DFT results

compound	symmetry	case	measured	functional	remark	result
CsSc2S3 (cesium scandium sulfide)	P-3m1	-	-	r2SCAN+rVV10	-	shear modulus 42 GPa; Young's modulus 104 GPa
K4LiFeSi2O8	Pca21	-	-	DFT-r2SCAN	-	bulk modulus 61 GPa
intermetallic Ni13Pt11	I4/mmm	(103) facet	-	DFT-r2SCAN	on the Ni7Pt5 side of (103), O next to Ni, H to Pt	barrier to splitting adsorbed H2O in r2SCAN 0.71 eV; barrier to splitting gaseous H2O in r2SCAN 0.14 eV; energy of H2O's fragments side by side in r2SCAN -0.86 eV; transition-state energy for splitting H2O in r2SCAN 0.14 eV
RbK2SeF	Pna21	(100) facet	-	DFT-r2SCAN	-	surface energy 0.25 J/m2
Ir2GaAs (iridium gallium arsenide)	Pmn21	-	-	DFT-HSE06	-	calculated band gap 0.00 eV
intermetallic La2Pd3Hg5	Ibam	(110) facet	-	DFT-r2SCAN	-	work function 3.69 eV
CsIr3O6 (cesium iridium oxide)	Cmcm	-	-	DFT-r2SCAN	-	bulk modulus 64 GPa
Ba6Zr4O13 (barium zirconium oxide)	P4/mmm	-	-	DFT-r2SCAN	-	density 5.87 g/cm³; energy above competing phases 19 meV/atom; cohesive energy 6.48 eV/atom; states at Fermi level 0.06 per eV per atom
Sc3ZrN (scandium zirconium nitride)	Pm-3m	(100) facet	-	DFT-r2SCAN	-	surface energy 1.22 J/m2
SmOs2Si2 (samarium osmium silicide)	I4/mmm	-	-	DFT-r2SCAN	-	shear modulus 94 GPa; Young's modulus 238 GPa
Cs4ZnSe3	P213	-	-	r2SCAN+rVV10	-	volume 38.9 Å³/atom
K6Na3Al3Sb2As4	Ibam	-	-	r2SCAN+rVV10	-	shear modulus 15 GPa; Young's modulus 37 GPa
CsAlAs4 (cesium aluminum arsenide)	Pnma	-	-	DFT-HSE06	-	formation energy -0.40 eV/atom
TlIn3O3(OH)5F	Pmn21	-	-	HSE06+D3	-	formation energy -1.38 eV/atom
Cu2ZnSnS4	I-42m	-	Cu2ZnSnS4 (I-4): formation enthalpy = -468 kJ/mol (at 298 K, by reaction calorimetry from simple sulphides)	r2SCAN+rVV10	-	formation energy -0.57 eV/atom
Hg32Be6RuSbSe40	P2	-	-	r2SCAN+rVV10	-	formation energy -0.28 eV/atom
Cs3Al2H3F6	R-3c	-	-	r2SCAN+rVV10	-	volume 16.6 Å³/atom
Sc2(CN2)3	R-3c	(11-20) facet	-	DFT-r2SCAN	-	surface energy 0.67 J/m2
MgAlHf2N4 (magnesium aluminum hafnium nitride)	P4/mmm	(110) facet	-	DFT-r2SCAN	-	work function 2.09 eV
intermetallic Th10Pt8Sn5	I4/mcm	-	-	DFT-r2SCAN	-	bulk modulus 102 GPa
Sr2ScNbO6 (strontium scandium niobium oxide)	P21/c	-	-	DFT-r2SCAN	-	formation energy -3.43 eV/atom
KNaTaNbO6	P42mc	-	-	DFT-r2SCAN	-	magnetic moment 0.00 μB/atom
ScHBr2	P63/mmc	-	-	an optimally tuned hybrid (PBE-based, with a spin-orbit correction)	-	calculated excess of the least direct gap over the band gap, by the optimally tuned hybrid 0.13 eV
Cs4NiPtAs4 (cesium nickel platinum arsenide)	C2/m	-	-	DFT-r2SCAN	-	density 5.41 g/cm³; energy above competing phases -3 meV/atom; cohesive energy 3.06 eV/atom